Simulation summary

vdW-DF2 run on (001) Zr6NO2 surface (Pnnm), 9.7 Å thick finished: work function = 3.5 eV
r2SCAN+SOC run on Mg3Pt4Zn (C2/m), indium incorporated on the zinc sublattice, sublattice concentration 1/4 (remark: doubtful) finished: density of states within about 0.4 eV of the Fermi level = 0.238 states/eV per atom
DFT (PBEsol) run on (100) SrLaCo surface (Cmcm), 3.9 Å thick (remark: doubtful: a label or description may not fit the structure that was computed) finished: surface energy = 0.7 J/m2
hybrid DFT (HSE06) run on TaNiSi (Pnma), neutral antisite nickel on the tantalum sublattice, pure-element reservoirs, 24-atom supercell (remark: doubtful: it includes the strain energy of another functional's geometry) finished: formation energy = 1.6 eV
hybrid DFT (HSE06) run on (100) In3PAs2 surface (Imm2), 8.5 Å thick finished: computed smallest direct gap = 1.667 eV; vs expt.: bulk In3PAs2 (alloy, F-43m): band gap 0.7 eV (0 K, transmission edge and photoluminescence)
PET-MAD-S 1.6 (machine-learned potential) run on (110) Cd2SeTe surface (I-42d), 6.7 Å thick finished: surface energy = 0.3 J/m2
PET-OMat-S (machine-learned potential) run on BaFeRhP2 (I-4m2), neutral antisite rhodium on the iron sublattice, pure-element reservoirs, 25-atom supercell finished: formation energy = -0.6 eV
DFT (PBEsol) run on K2PtTe2 (C2/m), antimony incorporated on the tellurium sublattice, sublattice concentration 1/14 (remark: doubtful) finished: computed widest gap near the Fermi level = 0.416 eV
DFT-LDA run on double perovskite Sr2AlTaO6, manganese incorporated on the aluminum sublattice, sublattice concentration 1/4 (remark: doubtful) finished: net spin moment of the cell = 3.926 μB, largest spin moment on one atom = 3.353 μB
HISS run on (100) Fe4Co3Pd surface (I4/mmm), 9.6 Å thick finished: computed band gap = 0.0 eV
DFT (r2SCAN) run on Pt2PdCu3 (P4/mmm), (110) surface, 3.9 Å film finished: work function = 5.2 eV
hybrid DFT (HSE06) run on VRh3 (Pm-3m), Sn substituting for V, 1 in 8 finished: substitution energy = 0.0 eV
DFT (PBEsol) run on MgH6Cu3O6Cl2 (P-3m1), neutral O vacancy, 36-atom cell finished: net spin moment of the cell = 4 μB, largest spin moment on one atom = 0.632 μB
vdW-DF2 run on HfTeSe4 (P2/m), sheet, 1 layer (remark: doubtful: it includes the strain energy of another functional's geometry) finished: formation energy = -0.5 eV/atom
DFT (r2SCAN) run on SrCuP (P-6m2), neutral vacant phosphorus site, 24-atom host supercell finished: mean outward shift of the defect site's first shell of neighbours = 0.320 Å, largest shift of a host atom = 0.320 Å
hybrid DFT (HSE06) run on (110) BaCa3Se4 surface (P4/mmm), 15.3 Å thick finished: electron affinity = 2.0 eV